{"formula": "rocksalt nickel(II) oxide", "experiment": "zone-centre TO phonon 401 cm⁻¹ (NaCl type)", "xc": "HSE06+D3", "remark": "D3 may have made this false", "TO phonon at Γ [cm⁻¹]": 396}
{"formula": "B4C", "sg": "Cm", "xc": "r2SCAN+D4", "remark": "in the model cell's axes, which needn't be the real crystal's", "elastic constant C11 [GPa]": 527, "elastic constant C12 [GPa]": 95.2, "elastic constant C13 [GPa]": 91.2, "elastic constant C33 [GPa]": 579, "elastic constant C44 [GPa]": 221, "elastic constant C66 [GPa]": 202}
{"formula": "tetragonal spinel lithium zinc niobate", "xc": "r2SCAN+D3", "formation energy [eV/atom]": -2.48}
{"formula": "Ag2KPS4", "sg": "#121", "xc": "LDA", "theoretical least direct gap [eV]": 1.52}
{"formula": "fluorite-type In2Au", "experiment": "formation enthalpy -18 kcal/mol, or -0.26 eV/atom (298.15 K)", "xc": "r²SCAN", "formation energy [eV/atom]": -0.31}
{"formula": "hexagonal copper monoselenide", "experiment": "volume 19.31 Å³/atom (diffraction)", "xc": "PBE+D3", "volume [Å³/atom]": 19.6}
{"formula": "orthorhombic heptachromium tricarbide", "experiment": "formation enthalpy -149.2 kJ/mol (298 K, adiabatic oxygen combustion calorimetry)", "xc": "HSE06", "formation energy [eV/atom]": 0.28}
{"formula": "brucite (magnesium dihydroxide)", "experiment": "a = 3.147, c = 4.769 Å (brucite)", "xc": "revPBE", "lattice constant a [Å]": 3.225, "lattice constant c [Å]": 5.767}
{"formula": "SrCu2O2", "sg": "I41/amd", "xc": "HSE06", "volume [Å³/atom]": 14.8}
{"formula": "nickel thiophosphate", "sg": "#12", "experiment": "ordered moment 1.05 μB (monoclinic layered honeycomb, for Ni, quoted from earlier experiment)", "xc": "optB86b-vdW", "spin moment of Ni [μB]": 1.09}
{"formula": "NaSb", "sg": "P21/c", "experiment": "a = 6.8, b = 6.34, c = 12.48 Å (experimental cell quoted from Crystal Structures 1, on the paper's own axes)", "xc": "MS2", "lattice constant a [Å]": 6.779, "lattice constant b [Å]": 6.300, "lattice constant c [Å]": 12.459, "cell angle β [degrees]": 117.99}
{"formula": "rocksalt silver(I) bromide", "experiment": "zone-centre TO phonon 79 cm⁻¹ (NaCl type)", "xc": "r²SCAN", "TO phonon at Γ [cm⁻¹]": 82.5}
{"formula": "CuBaB2O5", "sg": "#5", "experiment": "static permittivity 7.3 (ceramic, microwave frequency)", "xc": "BLYP", "static dielectric constant": 10.0}
{"formula": "Ru2CeSi2", "sg": "#139", "xc": "r2SCAN0", "remark": "in its own antiferromagnetic order", "net magnetic moment [μB/atom]": 0.00}
{"formula": "VCu2RbS4", "sg": "#40", "experiment": "volume 22.71 Å³/atom (293 K, diffraction)", "xc": "rVV10", "volume [Å³/atom]": 22.7}
{"formula": "merenskyite (palladium ditelluride)", "experiment": "a = 4.03, c = 5.12 Å (CdI2 type (C6))", "xc": "r2SCAN+D4", "lattice constant a [Å]": 4.056, "lattice constant c [Å]": 5.174}
{"formula": "orthorhombic zinc silicon nitride", "sg": "#33", "xc": "r2SCAN0", "volume [Å³/atom]": 10.2}
{"formula": "skutterudite iridium triantimonide", "xc": "OFR2", "theoretical band gap [eV]": 0.26}
{"formula": "antifluorite magnesium germanide", "experiment": "a = 6.39 Å", "xc": "OFR2", "lattice constant a [Å]": 6.314}
{"formula": "3C-SiC", "sg": "F-43m", "experiment": "Debye temperature 1200 K (3C, 300 K)", "xc": "B3LYP", "Debye temperature [K]": 1197}
{"formula": "1T-titanium(IV) sulfide", "experiment": "volume 19.14 Å³/atom (diffraction)", "xc": "PBE", "volume [Å³/atom]": 22.2}
{"formula": "D024 Ni3Ti", "xc": "PBEsol", "isotropic shear modulus [GPa]": 110, "isotropic Young's modulus [GPa]": 283, "isotropic Poisson's ratio": 0.283, "elastic constant C11 [GPa]": 377, "elastic constant C12 [GPa]": 149, "elastic constant C13 [GPa]": 125}
{"formula": "filled skutterudite Fe4CeP12", "sg": "#204", "xc": "r²SCAN", "elastic constant C33 [GPa]": 375, "elastic constant C44 [GPa]": 140, "elastic constant C66 [GPa]": 140}
{"formula": "1T-SnSe2", "sg": "P-3m1", "experiment": "volume 25.64 Å³/atom (diffraction)", "xc": "HSEsol", "volume [Å³/atom]": 26.4}